First-principles data

Calculations on Li2NbO8Ti3 [P4332] with DFT-HSE06 yield a calculated band gap of 0.0 eV. Calculations on Zn3TlFeO6 [R3m] with PET-OMat-S (machine-learned potential) yield a B_0 of 131 GPa. With PET-OMat-S (machine-learned potential), we obtain for Al2Fe7 [P-3m1] (remark: without LO-TO splitting) a maximum zone-center phonon frequency (no LO-TO splitting) of 354 cm^-1. With DFT-r2SCAN, we obtain for CoFe3Si4 [R3] ((0001) plane strained biaxially by +2.4%) (remark: doubtful) an average volume per atom of 11 Å3/atom. With DFT (LDA), we obtain for CaIrO3 [P6322] ((0001) plane strained biaxially by +1%) a DOS within ~0.2 eV of E_F of 0.550 states/eV per atom. With DFT-r2SCAN, we obtain for AlV5 [C2/m] (keeping the Cr5Al lattice) a DOS within ~0.2 eV of E_F of 1.229 states/eV per atom. Calculations on Au2GaPb2 [Cmc21] with DFT-HSE06 yield an average volume per atom of 26 Å3/atom. With DFT-HSE06, we obtain for BaBi2Ca4P2Sr [I4mm] an average volume per atom of 37 Å3/atom. With TM, we obtain for Cu8Ta [I4/mmm] a DOS within ~0.2 eV of E_F of 0.385 states/eV per atom. With PBE0, we obtain for CoPS [Pca21] a calculated lowest direct bandgap of 3.204 eV and an optical transition energy (median) of 5.138 eV. Calculations on Ge3Mg2O6Zn [Pm] (keeping the Mg2Sn3ZnO6 lattice) with rev-vdW-DF2 yield a calculated lowest direct bandgap of 1.220 eV. Calculations on KV2Br6 [P-31m] (no spin) with DFT-r2SCAN yield a calculated band gap of 0.0 eV. With HISS, we obtain for C10H24Cu2N4O8 [P-1] (at 1 GPa) (remark: not the ground state) a calculated band gap of 4.4 eV. Calculations on S4SnW [Cm] with r²SCAN+rVV10 (remark: doubtful: it includes the strain energy of another functional's geometry) yield an enthalpy of formation of -0.4 eV per atom. With DFT-PBEsol, we obtain for Co3Mn2Sn [P-3m1] a DOS within ~0.2 eV of E_F of 0.366 states/eV per atom, a spin polarization around the Fermi energy of 93.75 % and a largest on-site spin moment of 2.958 μ_B. With DFT-HSE06, we obtain for La3RhS2 [I4/mmm] a B_0 of 74 GPa. With DFT-PBEsol, we obtain for Al6CoCu2Ir [P3m1] a DOS within ~0.4 eV of E_F of 0.286 states/eV per atom. With DFT-r2SCAN, we obtain for CaO6Pb2Ti [P4mm] ((001) plane strained biaxially by +1.5%) an average volume per atom of 14 Å3/atom. With optB88-vdW, we obtain for MnFeGe [Pmmn] (+0.8% biaxial strain in the (001) plane) a DOS within ~0.2 eV of E_F of 0.589 states/eV per atom, a spin polarization around the Fermi energy of -42.98 % and a largest on-site spin moment of 2.786 μ_B. With DFT-PBEsol, we obtain for B8CrMo [Pmn21] (at 8 GPa) an average volume per atom of 8 Å3/atom. Calculations on Au3Cu3In5Pd [P3m1] with DFT-HSE06 yield a DOS within ~0.4 eV of E_F of 0.283 states/eV per atom. Calculations on Ba3Ge2O6Sr [P-3m1] ((10-10) plane strained biaxially by +1%) with DFT-HSE06 (remark: doubtful) yield a m_e* of 0.94 m0. Calculations on AlGaMg6Pd2 [Pmm2] (under uniaxial strain of +1% in the [010] direction) with DFT (LDA) yield a DOS within ~0.2 eV of E_F of 0.359 states/eV per atom. Calculations on AsKMgO4 [I-4] with DFT-r2SCAN yield an elastic stiffness c13 of 34.11 GPa, an elastic stiffness c33 of 52.98 GPa, an elastic stiffness c44 of 5.76 GPa, a ν_H of 0.380, a longitudinal wave velocity of the polycrystalline aggregate of 4.688 km s⁻¹ and a v_t (polycrystal) of 2.065 km s⁻¹. Calculations on Cu2GeS4Zn [Pmn21] (at 12 GPa) with DFT-HSE06 yield a calculated lowest direct bandgap of 2.414 eV and an optical transition energy (median) of 7.306 eV. In the lab, Cu2GeS4Zn (Pmn21) at ambient pressure shows a smallest direct gap of 2.38 eV (300 K, electrolyte electroreflectance). Calculations on Sc2Bi2Sb2S9 [Cm] with PET-OMAD-S+D3(BJ) (machine-learned potential) (remark: without LO-TO splitting) yield a maximum zone-center phonon frequency (no LO-TO splitting) of 327 cm^-1. With DFT-HSE06, we obtain for CoHfIn5 [P4/mmm] a calculated band gap of 0.0 eV. With vdW-DF-cx, we obtain for LuHfNO2 [Imma] (at 2.5 GPa) a calculated lowest direct bandgap of 0.716 eV. With CHGNet 0.3.0 (machine-learned potential), we obtain for GaNiO6Sc2 [R3] an elastic stiffness c44 of 43.04 GPa, a ν_H of 0.292, a longitudinal wave velocity of the polycrystalline aggregate of 5.742 km s⁻¹, a v_t (polycrystal) of 3.110 km s⁻¹ and a Debye temperature from elastic constants of 466.2 K. Calculations on As5GaSe6Te3 [P3m1] ((0001) plane strained biaxially by +1.5%) with MACE-MPA-0+D3(BJ) (machine-learned potential) yield an E_strain of 2.454 meV/atom and a direction-averaged in-plane stress σ_ip (positive for tension) of 1.086 GPa. Calculations on AlCu3In2Pt6 [C2/m] with DFT-PBEsol yield a Debye temperature from elastic constants of 294.0 K. With PBEsol+D3(BJ)-ATM, we obtain for Au7Al [Fm-3m] a DOS within ~0.2 eV of E_F of 0.302 states/eV per atom.